Compound; Space group; Case; Theory; Remark; Computed band gap [eV]; observed
LaAlTiO5; C2/c; with the lattice vectors of LaAlSiO5; DFT-HSE06; -; 5.28; -
PdNi2InSb; P3m1; -; PBEsol+DMFT; -; 0.00; -
KLuO2; P6_3/mmc; pressure: 20 GPa; OFR2; -; 3.54; -
Y2TeS; R3m; -; AM05; -; 0.00; -
SrCaSb; I4/mmm; -; DFT-PBEsol; -; 0.00; -
cubic BTO; Pm-3m; -; DFT-HSE06; -; 3.25; band gap = 3.41 eV (thermal gap from high-temperature equilibrium conductivity (above 600 C), conductivity minimum vs PO2)
Pd3CoPtNi7; Pmm2; -; DFT-HSE06; -; 0.00; -
WZ indium phosphide; -; sheared by +2.25% between the [0001] and [1-100] axes; optB86b-vdW; -; 0.56; InP (P63mc): band gap = 1.42 eV (nanostructure, 300 K, photoluminescence)
Mn2CoSn; F-43m; -; GW (G0W0 from PBEsol); -; 0.00; -
SrAg4; I4/mmm; (100)-plane biaxial strain: +1.6%, cell clamped out of plane; DFT-r2SCAN; -; 0.00; -
RbH3Cu2S2O10; C2/m; -; DFT-HSE06; not the ground state; 3.82; -
Li2TaBiO6; R3; sheared by +4.5% between the [0001] and [11-20] axes; WC; -; 1.56; -
HgSnS; Cmcm; -; r2SCAN+rVV10; -; 0.00; -
AgC4N3; Ima2; -0.8% biaxial strain in the (010) plane; LC-ωPBE; -; 9.93; -
VMoCo8; P4/m; -; DFT-r2SCAN; doubtful; 0.00; -
BAlN2; Pca21; +3% biaxial strain in the (001) plane; HSE06@PBE; -; 5.49; -
WNi4Ag3; I4/mmm; -; HSEsol; -; 0.00; -
HgPb3S2SeTe; I4mm; -; revTPSS; -; 0.00; -
plutonium trichloride; -; freestanding sheet; PBEsol+SOC; doubtful; 0.00; -
AlGaSSe2; P43; -; vdW-DF-cx; -; 2.30; -
Sr2CdZnO2S2; P3m1; with the lattice vectors of Ba2CdZnO2S2; HSEsol; -; 2.76; -
Pd2NCl; P-6m2; -; DFT-r2SCAN; -; 0.00; -
Ta3MoN2; P3m1; -; HISS+SOC; -; 0.00; -
carbon disulfide; P4_2/mnm; pressure: 3 GPa; AK13; -; 2.83; -